When YCu2ScTe4 (space group #10) is calculated with HSEsol, the mean atomic volume is 26.6 Å3/atom.

We ran HSE06 hybrid DFT on RbLiSc2O4 (space group #194) and found that its mean atomic volume is 12.3 Å3/atom.

When Ge11Se20F4 (space group #81) is calculated with r2SCAN+rVV10, the mean atomic volume is 25.3 Å3/atom.

When wurtzite-derived zinc antimony nitride is calculated with r2SCAN+rVV10, the mean atomic volume is 12.8 Å3/atom.

When As2Te2S (space group #166) is calculated with r2SCAN+rVV10, the mean atomic volume is 25.7 Å3/atom.

When BaZrO2Te (space group #99) is calculated with r2SCAN meta-GGA, the mean atomic volume is 23.2 Å3/atom.

When Pm2O3 (promethia) (space group #12) is calculated with r2SCAN meta-GGA, the mean atomic volume is 15.3 Å3/atom.

In experiments on LaAlO3 (Pm-3m), the volume is 11.08 Å³/atom (diffraction). We ran r2SCAN meta-GGA on cubic lanthanum aluminium oxide and found that its mean atomic volume is 10.9 Å3/atom.